Simulation summary

| compound | symmetry | case | method | remark | result | experiment |
|---|---|---|---|---|---|---|
| CuAu-ordered In₀.₅Ga₀.₅Sb | - | - | SevenNet-l3i5 (machine-learned potential) | - | GH 14.84 GPa; E_Hill 38.64 GPa; total energy with respect to the P3m1 structure -9.42 meV/atom; VRH Poisson's ratio 0.302; empirical-model Hv 2.241 GPa; longitudinal sound velocity vl (polycrystalline) 3.121 km/s | - |
| cubic vanadium carbide | - | at 6 GPa | PBE | - | volume per atom 8.8 Å³/atom | VC (Fm-3m) at ambient pressure: volume 9.14 Å³/atom (diffraction) |
| cubic AlInO₃ | Pm3̄m | - | PBEsol | - | bulk modulus K 195 GPa | - |
| ceria (CeO2) | Fm-3m | -0.5% biaxial strain in the (001) plane | PET-OMat-S+D3(BJ) (machine-learned potential) | - | strain-induced change in total energy 0.830 meV/atom; average in-plane stress (tensile positive) -1.975 GPa | - |
| GaBP2 | R3m | -1% uniaxial strain along [0001] | PBE | - | volume per atom 16.0 Å³/atom | - |
| tetragonal AgCsO | I4/mmm | - | PBEsol | - | electron effective mass m* 0.39 m_0 | - |
| dolomite-type SrB₂SnO₆ | R3̄ | - | r2SCAN | - | formation energy -2.65 eV/atom | - |
| tetragonal ordered Hf₀.₅Zr₀.₅C | P4/mmm | - | LDA | - | lowest optical phonon frequency at Γ (imaginary shown as negative) 189.1 1/cm | - |
| Ge3Si5 | Amm2 | -2.4% uniaxial strain along [010], other dimensions held | HSE06@PBE | - | calculated band gap Eg 0.78 eV | - |
| trigonal AlGaCu₂O₄ | P3̄m1 | +2% biaxial strain in the (0001) plane | MACE-MPA-0 (machine-learned potential) | - | strain-induced change in total energy 7.239 meV/atom; average in-plane stress (tensile positive) 5.162 GPa | - |
| Mg3SSeTe | P3m1 | +1% uniaxial strain along [11-20] | PBE | - | volume per atom 27.9 Å³/atom | - |
| rhombohedral Sn₂NiCu₃Ag₂ | R3m | - | r2SCAN | - | volume per atom 15.5 Å³/atom | - |
| TiSiC2 | P63mc | - | SevenNet-0 (machine-learned potential) | - | formation energy -0.24 eV/atom | - |
| rock-salt TiN | Fm-3m | -0.5% uniaxial strain along [110] | GFN1-xTB (tight binding) | - | strain-induced change in total energy 0.156 meV/atom; uniaxial stress (tension positive) -1.356 GPa | - |
| hexagonal VHf₄N₃ | P6₃/mmc | on the lattice of Hf4AlN3 | PBEsol | - | calculated band gap Eg 0.00 eV | - |
| monoclinic AuSbV₂O₇ | C2 | +3% biaxial strain in the (001) plane | LDA+U | doubtful | electron effective mass m* 1.98 m_0 | - |